DFT results

formula, space group, case, experimental value, method, remark, result
CaPdH3, #221, fixed CaNiH3 cell, -, r2SCAN, doubtful, N(E) within ~0.2 eV of E_F 0.119 states/eV per atom
ordered In0.75Ga0.25As0.5Sb0.5, #115, -, -, WC, -, calculated energy band gap 0.0 eV
Pt3TeSSe4, #8, -, -, PBEsol, -, a 6.548 Å; length of lattice vector b 11.35 Å; cell length c 4.898 Å; density 9.682 g cm⁻³; avg. NN distance r_NN 2.491 Å; angle β between the conventional lattice vectors a and c 90.73 degrees
Cs2PbSnBr6, #123, (110) in-plane biaxial strain of -1.2%, -, PBE, -, E(ε) − E(0) 1.227 meV/atom; avg. in-plane stress (+ = tension) -0.390 GPa
cubic PbZrO3, Pm-3m, -, PbZrO3 (Pbam): bulk modulus = 102 GPa, r2SCAN, -, K_0 171 GPa
Al3As2Sb, #119, (001) in-plane biaxial strain of -1%, -, PBE, -, strain component in the direction normal to (001) 0.941 %
Li8HfO6, #148, (11-20) in-plane biaxial strain of +2.4%, -, r2SCAN, -, calculated energy band gap 5.6 eV
Hf3Te4, #166, (0001) in-plane biaxial strain of +1.5%, -, rev-vdW-DF2, -, N(E) within ~0.2 eV of E_F 0.765 states/eV per atom
Ba3MgNb2O9, P-3m1, -, -, SevenNet-l3i5 (machine-learned potential), -, minimum optical phonon frequency ω_min at the Γ point (imaginary modes negative) 89.51 cm-1
Tb3Ni3Ge4, #220, -, -, PBE, -, a 9.080 Å
arsenopyrite-type RuSbS, -, -0.75% [010] uniaxial strain, -, PBEsol, -, calculated E_g (direct) 1.107 eV
CoAgC2, #38, -, -, PBE, -, density 7.274 g cm⁻³; avg. NN distance r_NN 1.754 Å; a 2.553 Å; length of lattice vector b 4.560 Å; cell length c 7.485 Å; mean first-shell distance ⟨R⟩ for the Ag site 2.204 Å
rock-salt EuTe, -, -, volume = 35.68 Å³/atom (diffraction), PBE, -, cell volume per atom 35 Å^3/atom
half-Heusler TiCoSb, -, +2.4% [110] uniaxial strain, -, PET-MAD-S 1.6+D3(BJ) (machine-learned potential), -, "E(ε) − E(0) 5.812 meV/atom; uniaxial stress (+ tensile, − compressive) 4.731 GPa"
YScO3, Pnma, -, -, PBE, -, ΔE (vs. P3m1 phase) -89.16 meV/atom
GeSi2, C2/c, -3.6% biaxial strain in the (001) plane, -, mBJ, -, harmonic mean of the directional hole effective masses 0.264 m0
CsCrP2Se7, C2, +1% uniaxial strain along [100], -, MACE-MPA-0 (machine-learned potential), -, cell volume per atom 31 Å^3/atom
CdGe2SnTe5, #156, -, -, rev-vdW-DF2, -, E_f -0.1 eV atom⁻¹
Ge5SiN8, R-3m, -, -, rSCAN, -, harmonic mean of the directional hole effective masses 0.774 m0
MgPd3, Cmmm, -3.6% uniaxial strain along [001], -, PBE, "doubtful: the average over energy may be far from the value at the Fermi level itself, and can even change the other way", N(E) within ~0.2 eV of E_F 0.738 states/eV per atom; mean magnitude of the group velocity on the Fermi surface 4.039 10⁵ m/s
La4Y2O9, C2/m, +2% biaxial strain in the (001) plane, -, PBE, -, calculated energy band gap 3.9 eV
LaBiAl2O6, P42/mcm, -1% biaxial strain in the (001) plane, -, LDA, -, calculated energy band gap 2.7 eV
MnFe2Pt, #25, "under uniaxial strain of +3% in the [010] direction, other dimensions fixed", -, revTPSS, -, magnetic moment per atom 2.4 μB/atom
Al3P2As, #156, -, -, LDA, -, cell volume per atom 21 Å^3/atom
Cs2AgNiF6, R-3m, -, -, r2SCAN, -, largest local magnetic moment (spin contribution) 1.850 μB
hexagonal LiO, #194, -0.5% [11-20] uniaxial strain, -, PBE, -, conduction-band effective mass 0.91 m0
ordered CoGe0.5Si0.5, #4, -1.2% [001] uniaxial strain, -, PBEsol, without LO-TO splitting, highest optical phonon frequency at Γ 427 cm-1
ordered Sn0.625Ge0.375O, #8, -, -, LDA, doubtful: it includes the strain energy of another functional's geometry, E_f -1.5 eV atom⁻¹
Bi2Te3, -, two-dimensional crystal, -, r2SCAN, -, valence band maximum below the vacuum level 5.7 eV
Hg5Se4Te, I-4m2, -, -, PBEsol0, -, calculated energy band gap 0.4 eV
MgZnSe2, P3m1, +1% uniaxial strain along [1-100], -, r2SCAN, without LO-TO splitting, highest optical phonon frequency at Γ 294 cm-1
ordered TlGeCl1.5Br1.5, #115, -, -, PBEsol, -, density 5.137 g cm⁻³; avg. NN distance r_NN 2.820 Å; a 5.258 Å; cell length c 10.52 Å; mean bond length between the Tl site and its 12 nearest neighbours 3.719 Å